{"formula": "Co6BPb2", "sg": "P-62m", "xc": "PBEsol+SOC", "magnetic moment [μB/atom]": 0.74}
{"formula": "WCr2PtC", "sg": "P4/mmm", "xc": "TM", "volume [Å³/atom]": 12.3}
{"formula": "In5Ga2As2Sb5", "sg": "R3m, #160", "xc": "DFT-PBEsol", "formation energy [eV/atom]": -0.10}
{"formula": "Hf5Ga2B3", "sg": "R-3m, #166", "xc": "MACE-MPA-0 (machine-learned potential)", "volume [Å³/atom]": 16.9}
{"formula": "YFe2Sn2", "sg": "I4/mmm, #139", "xc": "WC", "remark": "doubtful: it includes the strain energy of another functional's geometry", "formation energy [eV/atom]": -0.12}
{"formula": "MoIrCu4", "sg": "F-43m, #216", "xc": "DFT-PBEsol", "bulk modulus [GPa]": 239}
{"formula": "Cs2NaYbCl6", "sg": "Fm-3m", "case": "+2.4% biaxial strain in the (001) plane", "xc": "DFT-r2SCAN", "remark": "4f levels left out", "mean in-plane stress, positive in tension [GPa]": 1.028}
{"formula": "Co2AgAl", "sg": "P4/mmm", "xc": "DFT-HSE06", "remark": "doubtful: it relaxed to a cell whose proportions differ from the given one's by over 8%", "magnetic moment [μB/atom]": 0.86}
{"formula": "BaS6", "sg": "C2/c", "xc": "vdW-DF2", "hole mass (harmonic mean over directions) [m_e]": 0.578}
{"formula": "V2CoIn", "sg": "Immm, #71", "xc": "PET-OMat-S (machine-learned potential)", "formation energy [eV/atom]": 0.08}
{"formula": "BaLa2Co", "sg": "R-3m, #166", "xc": "DFT-PBEsol", "density of states within about 0.2 eV of the Fermi level [states/eV per atom]": 0.909, "mean Fermi velocity [10⁵ m/s]": 3.123, "shear modulus (Hill average) [GPa]": 8.80, "Young's modulus (Hill average) [GPa]": 23.15, "elastic constant C11 [GPa]": 41.97, "elastic constant C12 [GPa]": 15.58}
{"formula": "Ga2Al2N3P", "sg": "Cm", "xc": "MS2", "remark": "doubtful: it includes the strain energy of another functional's geometry", "formation energy [eV/atom]": -0.70}
{"formula": "Cu3Ag", "sg": "Pmm2, #25", "xc": "DFT-r2SCAN", "density [g/cm³]": 9.512, "mean distance to the nearest neighbour [Å]": 2.569, "lattice constant a [Å]": 2.683, "lattice constant b [Å]": 4.265, "lattice constant c [Å]": 4.555, "mean distance from the Cu site to its 12 nearest neighbours [Å]": 2.638}
{"formula": "InBiS2", "sg": "R-3m, #166", "xc": "optPBE-vdW", "volume [Å³/atom]": 26.7}
{"formula": "C4Se6", "sg": "P21/c, #14", "xc": "DFT (LDA)", "remark": "doubtful: it includes the strain energy of another functional's geometry", "formation energy [eV/atom]": 0.67}
{"formula": "ZnS2C2Te6F6", "sg": "R-3, #148", "xc": "DFT (LDA)", "density of states within about 0.4 eV of the Fermi level [states/eV per atom]": 0.284}
{"formula": "titanium(II) selenide", "sg": "Pnma, #62", "case": "-2.4% biaxial strain in the (001) plane", "xc": "DFT-r2SCAN", "reflectance at 589 nm [%]": 47.73, "refractive index at 589 nm": 2.864, "extinction coefficient at 589 nm": 2.643, "refractive index at 193 nm": 2.220, "extinction coefficient at 193 nm": 2.091}
{"formula": "As3SeS2Cl3", "sg": "P1", "case": "P1 order with 33% unlike pairs", "xc": "PET-OMat-S (machine-learned potential)", "remark": "doubtful: it includes the strain energy of another functional's geometry", "formation energy [eV/atom]": -0.35}
{"formula": "YNiSb", "sg": "F-43m, #216", "case": "+1.6% biaxial strain in the (001) plane", "xc": "DFT-HSE06", "calculated band gap [eV]": 0.35}
{"formula": "C42H24N16O2", "sg": "P-1, #2", "xc": "HSE06+D3(BJ)", "remark": "doubtful: the cell isn't fully relaxed", "calculated smallest direct gap [eV]": 0.172}
{"formula": "B19 VPt", "case": "+2.4% uniaxial strain along [100]", "xc": "MACE-MPA-0 (machine-learned potential)", "volume [Å³/atom]": 14.5, "measured": "unstrained VPt (P4/mmm): volume = 14.08 Å³/atom (diffraction)"}
{"formula": "CsRbAg6Te4", "sg": "C2/m", "case": "+1.6% uniaxial strain along [001]", "xc": "DFT-HSE06", "lattice constant a [Å]": 17.96, "lattice constant b [Å]": 6.126, "lattice constant c [Å]": 10.83, "density [g/cm³]": 4.764, "mean distance to the nearest neighbour [Å]": 2.875, "shortest distance from Ag to its first shell of neighbours [Å]": 2.665}
{"formula": "rubidium tellurate", "sg": "I4/mmm, #139", "xc": "DFT-r2SCAN", "hole mass (harmonic mean over directions) [m_e]": 2.355, "shear modulus (Hill average) [GPa]": 37.95, "Young's modulus (Hill average) [GPa]": 95.54, "elastic constant C11 [GPa]": 190.7, "elastic constant C12 [GPa]": 31.53}
{"formula": "C4H5BrIN3", "sg": "P-1, #2", "xc": "rVV10", "bulk modulus [GPa]": 15}
{"formula": "HfRuGe", "sg": "Pnma, #62", "xc": "DFT-HSE06", "remark": "doubtful: it includes the strain energy of another functional's geometry", "energy relative to the P-62m structure [meV/atom]": 23.91}
{"formula": "Sc4CoAg2Ga", "sg": "R-3m, #166", "xc": "PET-OMat-S (machine-learned potential)", "elastic constant C44 [GPa]": 29.94, "Poisson's ratio (Hill average)": 0.340, "longitudinal speed of sound in a polycrystal [km/s]": 4.689, "transverse speed of sound in a polycrystal [km/s]": 2.311, "elastic Debye temperature [K]": 291.0}
{"formula": "Ca3Ag2Ga", "sg": "P4/mmm, #123", "case": "+1% biaxial strain in the (100) plane", "xc": "PET-MAD-S 1.6 (machine-learned potential)", "energy relative to the unstrained cell [meV/atom]": 0.838, "mean in-plane stress, positive in tension [GPa]": 0.592}
{"formula": "SrY4Ag5", "sg": "P4/mmm, #123", "xc": "DFT-PBEsol", "formation energy [eV/atom]": -0.32}
{"formula": "WTi2Al3", "sg": "Amm2, #38", "case": "-2.4% uniaxial strain along [001]", "xc": "DFT-PBEsol", "calculated band gap [eV]": 0.00}
{"formula": "Zr2WTi2C5", "sg": "R-3m", "case": "R-3m order with 25% unlike pairs", "xc": "PET-MAD-S 1.6 (machine-learned potential)", "bulk modulus [GPa]": 240}
{"formula": "MoMnRuZn", "sg": "F-43m, #216", "xc": "rVV10", "magnetic moment [μB/atom]": 0.21}
{"formula": "Hf2ZrPd4Ge2Si2", "sg": "Immm, #71", "case": "on the lattice of Hf2ZrNi4Ge2Si2", "xc": "DFT-r2SCAN", "mean distance to the nearest neighbour [Å]": 2.463, "mean distance from the Pd site to its 10 nearest neighbours [Å]": 2.602}